Computed values

| Crystal | Space group | Case | measured | Theory | Remark | Result |
|---|---|---|---|---|---|---|
| orthorhombic ZnIn₂Se₄ (zinc indium selenide) | Fmm2, No. 42 | - | - | PBE+D3 | doubtful: it includes the strain energy of another functional's geometry | energy relative to the I-4 order 3.708 meV/atom |
| trigonal GeSi₂ | P3m1, No. 156 | uniaxial strain ∥ [0001]: +2% | - | HSE06@PBE | - | theoretical smallest direct gap 1.995 eV |
| lacunar spinel GaMo₄S₈ | F4̄3m, No. 216 | - | volume = 17.77 Å³/atom (diffraction) | MACE-MPA-0 (machine-learned potential) | - | volume 18.3 Å³/atom |
| 3C-SiC | F-43m | +4.5% biaxial strain in the (001) plane, other dimensions held | unstrained SiC (3C, F-43m): electronic permittivity = 6.5; unstrained SiC (phase not stated): size of the birefringence = 0.043 (single crystal, at 589 nm); unstrained SiC (β, F-43m): refractive index = 2.647 (at 589 nm) | PBEsol | - | mean electronic relative permittivity 7.383; long-wavelength refractive index (mean over directions) 2.717; birefringence (extraordinary less ordinary index) -0.041 |
| cubic Co₂Si (dicobalt silicide) | Fm3̄m, No. 225 | - | - | PET-OMat-S (machine-learned potential) | without LO-TO splitting | highest zone-center phonon 416 cm-1 |
| triclinic TiSi₂GeO₈ | P1̄, No. 2 | under an applied pressure of 16 GPa | - | PBE0 | - | theoretical band gap 4.35 eV |
| γ-trisilicon tetranitride | Fd3̄m, No. 227 | (001)-plane biaxial strain: +0.5% | unstrained Si3N4 (phase not stated): static permittivity = 7 (microwave) | PBE | - | static dielectric constant 12.9 |
| pyrochlore La2Ti2O7 | Fd-3m | +3% biaxial strain in the (110) plane | unstrained La2Ti2O7 (monoclinic perovskite, P21): band gap = 3.8 eV | r2SCAN | - | theoretical band gap 3.08 eV |
| orthorhombic ScCuSSe | Pmm2, No. 25 | - | - | r2SCAN | - | hole mass (harmonic mean over directions) 1.165 m_e |
| InBP2 | P3m1 | on the lattice of GaBP2 | - | PBE | - | density of states within about 0.2 eV of the Fermi level 0.155 states/eV per atom; mean Fermi velocity 3.335 10⁵ m/s |
| monoclinic HfZrN₂ (hafnium zirconium nitride) | C2, No. 5 | - | - | SevenNet-0 (machine-learned potential) | - | volume 12.0 Å³/atom |
| SnSSe | - | 2D form, ε_biax = +1.6% in plane | - | PBEsol | - | mean distance to the nearest neighbour 2.640 Å; height between the outermost atoms 3.019 Å; shortest distance from S to its first shell of neighbours 2.611 Å; longest distance from S to its first shell of neighbours 2.611 Å |
| trigonal CaLa₂Hf intermetallic | P3̄m1, No. 164 | - | - | PET-OMAD-S (machine-learned potential) | - | elastic constant C11 -36.65 GPa; elastic constant C12 114.8 GPa; elastic constant C13 17.14 GPa; elastic constant C33 56.32 GPa; elastic constant C44 -5.42 GPa |
| orthorhombic As₂O₅ (arsenic anhydride) | Fdd2, No. 43 | (100)-plane biaxial strain: +2.4% | unstrained As2O5 (P212121): volume = 12.07 Å³/atom (diffraction) | LDA | - | volume 14.4 Å³/atom |
| tetragonal WN (tungsten mononitride) | I4/mmm, No. 139 | biaxially strained by +2.4% in the (001) plane, cell otherwise fixed | - | PBE | - | theoretical band gap 0.00 eV |
| Li3Fe3NbO8 | R-3m | +1.5% uniaxial strain along [0001], other dimensions held | - | PET-OMat-S (machine-learned potential) | - | energy relative to the unstrained cell 0.995 meV/atom; uniaxial stress, positive in tension 1.978 GPa |
| orthorhombic K₂SiO₃ (potassium metasilicate) | Cmc2₁, No. 36 | - | K2SiO3 (P21/c): volume = 16.80 Å³/atom (diffraction) | r2SCAN | doubtful | volume 16.5 Å³/atom |
| trigonal HfZrS₂Se₂ | P3̄m1, No. 164 | - | - | rev-vdW-DF2 | doubtful: the gap is so narrow that the bands may be crossed or inverted | theoretical smallest direct gap 0.656 eV |
| monoclinic Al₃InP₂As₂ | Pm, No. 6 | (001)-plane biaxial strain: +1.6% | - | PBE+D3(BJ) | - | hole mass (harmonic mean over directions) 0.218 m_e; energy relative to the unstrained cell 5.640 meV/atom; mean in-plane stress, positive in tension 2.425 GPa |
| tetragonal Sr₂NbTiO₆ (strontium niobium titanium oxide) | P4/mmm, No. 123 | (001)-plane biaxial strain: -1.5% | - | PBEsol | - | volume 12.2 Å³/atom |
| orthorhombic Pt₂GeSi | Pmn2₁, No. 31 | - | - | PET-OMat-S (machine-learned potential) | without LO-TO splitting | highest zone-center phonon 384 cm-1 |
| rhombohedral PbZnSe₂ (lead zinc selenide) | R3̄m, No. 166 | lattice fixed to that of PbZnS₂ | - | PBE | - | density of states within about 0.2 eV of the Fermi level 0.067 states/eV per atom |
| TlTe | I4/mcm | - | - | PBE | without LO-TO splitting | highest zone-center phonon 142 cm-1 |
| tetragonal Ba₂SnO₄ (dibarium stannate) | I4/mmm, No. 139 | - | - | PBE | - | theoretical band gap 2.42 eV |
| rhombohedral GeSn₄C₅ | R3m, No. 160 | - | - | rev-vdW-DF2 | - | volume 15.5 Å³/atom |
| orthorhombic VCuSeTe | Pmm2, No. 25 | - | - | rev-vdW-DF2 | - | density 6.003 g/cm³; mean distance to the nearest neighbour 2.468 Å; lattice constant a 3.804 Å; lattice constant b 3.924 Å; lattice constant c 5.949 Å; mean distance from the V site to its 8 nearest neighbours 2.631 Å |
| InGaS2 | P-6m2 | +4.5% biaxial strain in the (0001) plane, other dimensions held | - | optB88-vdW | without LO-TO splitting | highest zone-center phonon 283 cm-1 |
| orthorhombic Nb₂WVO₈ (niobium tungsten vanadium oxide) | Cmm2, No. 35 | - | - | r2SCAN | not the ground state | density of states within about 0.4 eV of the Fermi level 0.244 states/eV per atom; spin polarisation near the Fermi level 28.34 %; largest spin moment on one atom 1.580 μB |
| cubic VRuSi (vanadium ruthenium silicide) | F4̄3m, No. 216 | - | - | PBEsol | - | density of states within about 0.2 eV of the Fermi level 1.485 states/eV per atom; mean Fermi velocity 2.312 10⁵ m/s; Drude plasma energy (mean over directions) 4.330 eV; resistivity times mean free path, ρλ (mean over directions) 7.392 10⁻¹⁶ Ω m²; shear modulus (Hill average) 38.61 GPa; Young's modulus (Hill average) 108.8 GPa |
| monoclinic SnSi₄C₂Ge₃ | Cm, No. 8 | (001)-plane biaxial strain: +1% | - | r2SCAN | - | lattice constant a 12.34 Å; lattice constant b 3.697 Å; lattice constant c 9.003 Å; density 4.418 g/cm³; mean distance to the nearest neighbour 2.091 Å; shortest distance from Si to its first shell of neighbours 1.899 Å |
| orthorhombic ScTaO₄ (scandium orthotantalate) | Cmmm, No. 65 | (001)-plane biaxial strain: -2.4% | - | MACE-MPA-0 (machine-learned potential) | - | volume 11.8 Å³/atom |
| Cs4RhPtF12 | P-3m1 | - | - | HSE06+D3(BJ) | - | largest spin moment on one atom 0.647 μB |